Computed values

Task: estimate the r2SCAN result for tetragonal Al3Rh4Mg (P4/mmm).
Answer: energy of formation -1.06 eV/atom

Task: estimate the r2SCAN+rVV10 result for MoIn4S2 (P3m1).
Answer: spin polarisation of the current, negative for the minority spin 0.0 %, root-mean-square Fermi velocity 8.87 10⁵ m/s, lowest plasma frequency of any direction 1.83 eV, resistivity times mean free path 16.7 10⁻¹⁶ Ω m², resistivity times mean free path, along the best axis 12.0 10⁻¹⁶ Ω m² and resistivity times mean free path, along the worst axis 72.1 10⁻¹⁶ Ω m²

Q: What does r2SCAN give for rhombohedral TlInB2O6 (R-3) (temperature: 300, carriers: electrons, doping: 19)?
A: The electronic permittivity, as AMSET was given it is 3.9, the static permittivity, as AMSET was given it is 11.4, the polar phonon's effective energy is 43 meV and the longitudinal modulus, as AMSET was given it is 237 GPa.

Q: What does r2SCAN, from the Fermi surface give for cubic SnRuPa (F-43m)?
A: The mean plasma frequency is 2.97 eV.

Task: estimate the r2SCAN result for tetragonal PbIn4AgNa (P4/mmm).
Answer: net moment 0.00 μB/atom

Task: estimate the r2SCAN result for Nb6CO2 (P-31m).
Answer: net moment 0.00 μB/atom

Q: What does r2SCAN give for Ti2Ga (I4/mcm)?
A: The energy of formation is -0.37 eV/atom.
In experiments on Ti2Ga (P63/mmc), the formation enthalpy is -117 kJ/mol (powder, 298 K, direct synthesis calorimetry).

Q: What does r2SCAN give for YAsS (P4/nmm)?
A: The density is 5.25 g/cm³, the energy above competing phases is 18 meV/atom, the cohesive energy is 5.10 eV/atom and the states at Fermi level is 0.07 per eV per atom.

Q: What does r2SCAN give for tetragonal uranyl sulfate (P4_2/m)?
A: The net moment is 0.00 μB/atom.

Q: What does r2SCAN give for tetragonal Al2RuMg (P4/mmm)?
A: The volume is 15.3 Å³/atom.

Q: What does vdW-DF-cx give for orthorhombic AsP (Pnma)?
A: The volume is 20.2 Å³/atom.

Task: estimate the r2SCAN+rVV10 result for GeBrF (Pna21).
Answer: energy of formation -1.37 eV/atom

Q: What does r2SCAN+rVV10 give for B2 HgLa?
A: The volume is 29.0 Å³/atom.
As measured, it has a volume of 28.85 Å³/atom (diffraction).

Task: estimate the r2SCAN+rVV10 result for rhombohedral Ga4HgAs4Se (R3m).
Answer: volume 23.6 Å³/atom

Q: What does PBE0 give for pyrochlore Y2Ti2O7 (Fd-3m)?
A: The calculated least direct gap is 5.30 eV and the density is 5.02 g/cm³.
In experiments on it, the density is 5030 kg/m³.

Task: estimate the the Bethe-Salpeter equation (on r2SCAN's bands, from HSE06's gap) result for monoclinic LuSiB3O8 (P2_1/c) (gap: HSE06).
Answer: photon energy of the first bright exciton (counted from HSE06's gap) 6.04 eV

Q: What does PBEsol, with HSE06's band energies give for hexagonal lithium hydride (P6_3/mmc) (carriers: holes)?
A: The hole mobility from full matrix elements, along the best axis is 660 cm²/(V s), the hole mobility in the basal plane, where the crystal is tetragonal, trigonal or hexagonal is 64 cm²/(V s), the hole mobility along c, where the crystal is tetragonal, trigonal or hexagonal is 660 cm²/(V s), the weighted hole mobility, the mobility times the density-of-states mass to the power 3/2 is 320 cm²/(V s), the momentum relaxation time of holes is 71 fs and the size of the Seebeck coefficient with 10¹⁸ holes per cm³, by that model is 440 μV/K.

Task: estimate the r2SCAN result for ScZrPdN (Cmcm).
Answer: root-mean-square Fermi velocity 3.06 10⁵ m/s and ratio of the highest to the lowest plasma frequency 1.82

Task: estimate the r2SCAN result for cubic MgLi2Si (F-43m).
Answer: density 1.71 g/cm³, energy above competing phases 18 meV/atom and cohesive energy 2.65 eV/atom

Q: What does HSE06 give for monoclinic Ta2Hg3F12 (C2/m)?
A: The calculated band gap is 3.89 eV.

Q: What does r2SCAN+rVV10 give for monoclinic AcBa2N2Cl (Cm)?
A: The net moment is 0.00 μB/atom.

Q: What does r2SCAN give for Sr-hardystonite (strontium zinc silicate)?
A: The mean electron mass is 0.46 m_e.

Q: What does r2SCAN give for orthorhombic Cu2CaSiSe4 (I222)?
A: The hole mass in the heaviest direction is 0.476 mₑ and the holes' distance to the next band at their edge is 1.77 eV.

Q: What does HSE06 give for monoclinic TaTiScO6 (Pc)?
A: The calculated band gap is 4.80 eV.

Task: estimate the the Bethe-Salpeter equation for an X-ray absorption spectrum (on r2SCAN's bands) result for rhombohedral arsenous acid (R-3).
Answer: cross-section at the first peak of the O K edge by the Bethe-Salpeter equation 2.084 Mb

Q: What does an independent-particle absorption spectrum (r2SCAN, shifted to HSE06's gap) give for K2O2 (Cmce)?
A: The birefringence at 589 nm is 0.116, the refractive index at 589 nm is 1.59 and the calculated height of the onset of absorption above the band gap is 0.25 eV.

Q: What does r2SCAN, for the best-conducting or the mean polarisation give for In2SbTe (R-3m)?
A: The energy of the lowest plasmon for the best-conducting or the mean polarisation is 14.01 eV.

Q: What does r2SCAN+rVV10 give for orthorhombic AlOsC5N5 (Imm2)?
A: The density is 2.53 g/cm³, the energy above competing phases is 210 meV/atom and the cohesive energy is 6.32 eV/atom.

Q: What does r2SCAN+rVV10 give for rhombohedral AgCaCl3 (R-3c)?
A: The calculated band gap is 3.90 eV.

Task: estimate the a constant relaxation time in r2SCAN with spin-orbit coupling result for NaCl-type neodymium nitride (temperature: 600).
Answer: Seebeck coefficient without doping at 600 K -59 μV/K

Q: What does r2SCAN+rVV10 give for tetragonal BiBaLiTe (I4/mmm)?
A: The least plasma energy over polarisations is 0.07 eV, the share of sunlight that a flat surface absorbs is 50 %, the plasmonic quality −ε1/ε2 at 633 nm is 0.00 and the reflectance at 633 nm is 42 %.

Task: estimate the r2SCAN result for orthorhombic Mg3B4 (Immm).
Answer: calculated band gap 0.00 eV